DFT results

alpha-quartz silica (P3221, No. 154), pair made of substitutional magnesium on the silicon site and substitutional arsenic on the silicon site, charge 0, spin 1/2, about C1 symmetry, nucleus: As with 4 O at 1.62 to 1.70 Å, part of the defect, 4.19 Å from the atom with the most spin by r2SCAN on HSE06 geometries (remark: HSE06, which gave the structure, may spread the hole too far) => ⁷⁵As NQCC -84.7 MHz, net unpaired spin inside the atomic Voronoi polyhedron 0.000 electrons
am-InGaZnO4, Ga atom (bonded to 4 O; 3.92 Å from the defect) at an O vacancy holding one H (charge -1; as H on metal; the missing O was bonded to 1 In and 2 Zn; nearest metals Zn at 1.9 Å, In at 2.2 Å, Zn at 2.4 Å, Ga at 3.0 Å and Zn at 3.5 Å) by LAK on r2SCAN geometries (remark: such values missed their lab check; a learned potential made the glass; metals trap two of the electrons, and in HSE06 such forms are almost never as stable as charge +1) => ⁷¹Ga quadrupolar coupling constant C_Q 15.8 MHz
gaseous BH by PBE0-D3(BJ) => central-atom-to-ligand B-H distance 1.234 Å, IAO partial charge of the central B atom -0.01 e, central-atom B charge from Bader charge analysis 0.68 e
h-BN (P63/mmc), interstitial Si by r2SCAN+rVV10 with HSE06 band edges (remark: a lower state may be missing) => zero-phonon line for electron capture in charge state +1 2.93 eV, structural relaxation energy after a defect of charge +1 captures an electron 1.40 eV, mean phonon energy of the q → q − 1 electron-capture transition with q = +1 57 meV, classical activation energy for non-radiative electron capture by a centre of charge +1 0.42 eV, FWHM at 300 K of the luminescence from electron capture by a centre of charge +1 0.74 eV
cyclo[CH(O)CHCHCHCHCH]* + * → cyclo[CCHCH(O)CHCHCH]* + H* over Ru(10-15) by rev-vdW-DF2 (remark: this method missed its lab check) => intrinsic activation energy of the surface step, from the adsorbed reactant 0.71 eV
aqueous-phase scission of the silicon–oxygen bond in Si(OH)3-OSiH3 (a molecular model for SiO2) by H2O2 (whose oxygen–oxygen bond stays intact), 3 further explicit waters, etchant at 1 mol/L, an alternative to the lowest path found, associative path by PBE0-D3(BJ)/SMD//B3LYP-D4 (remark: this method missed its lab check) => effective activation Gibbs energy at 25 °C (maximum rise above the lowest preceding minimum, reactants included) 96.3 kJ mol⁻¹
monoclinic HfO2 (P21/c), C on O's site next to interstitial H, on the O site with 3 Hf neighbours at a mean 2.08 Å, net spin 0 μB at charge +3 and 1 μB at charge +2, in a metastable form at charge +3 by r2SCAN (remark: it has rearranged away from the named sites; one charge is never the lowest (negative U); the carrier changes its orbital on the way; one vibration describes it poorly; from an extrapolated curve; such barriers missed their lab check, and real ones can be far lower) => classical electron capture barrier at charge +3 from the configuration coordinate diagram 0.06 eV
amorphous InGaO_x (In/Ga = 1/1), O atom (bonded to 1 In and 2 Ga; to 1 In and 3 Ga without the defect; 2.71 Å from the defect) at an O vacancy holding one H (charge +1; as H on metal; the missing O was bonded to 1 In and 2 Ga; nearest metals Ga at 1.7 Å, In at 2.2 Å, Ga at 2.8 Å, In at 3.4 Å and Ga at 3.6 Å) by LAK on r2SCAN geometries (remark: such values missed their lab check; a learned potential made the glass; includes a lasting rearrangement of the glass) => electric quadrupole coupling constant C_Q of the O-17 nucleus 5.05 MHz
nickel monoaluminide (Pm-3m, No. 221), (201) facet, unreconstructed, vicinal to Al-ended (100), lowest-energy edge termination in PBEsol at midway chemical potentials, whose least coordinated atom is Al with 8 neighbours, with 0.5 fewer Al atoms per period than the crystal and its terraces would have by PBEsol (remark: not checked against measurements) => work function Φ 4.37 eV [experimental value: NiAl (Pm-3m): work function = 4.8 eV (single crystal, (110) face)]
gas-phase reaction Al(CH3O)I2 → Al(CH3O)I + I by RPBE//PBE0-D3(BJ) (remark: not checked against measurements) => heat of reaction, ΔH, at 298 K 291.2 kJ mol⁻¹
zinc blende indium phosphide, substitutional chlorine on the phosphorus site, charge +2, no free-carrier scattering, 1e20 defects/cm³ by r2SCAN + T-matrix and Boltzmann transport (remark: this method missed its lab check on dopants that give free carriers) => lattice thermal conductivity at 300 K with defect scattering from the mass difference only 63.9 W m-1 K-1
wz-GaN with a cation-site Sc concentration of 41.7%, (0001) film at -3% biaxial strain, one quasi-random Ga28Sc20N48 cell by r2SCAN (remark: the same calculation in r2SCAN+rVV10 missed its lab check) => ε∞ perpendicular to c 5.74, high-frequency dielectric constant parallel to the c axis 5.93